{"formula": "clinoenstatite (MgSiO3)", "sg": "P21/c", "xc": "the RPA on the volume (on r2SCAN's orbitals)", "equilibrium volume V_0 within the random phase approximation (RPA) [Å³/atom]": 10.40, "experimental value": "volume 10.39 Å³/atom (diffraction)"}
{"formula": "Al3O4(OH)", "sg": "Cc", "xc": "the RPA on the volume (on r2SCAN's orbitals)", "equilibrium volume V_0 within the random phase approximation (RPA) [Å³/atom]": 8.11}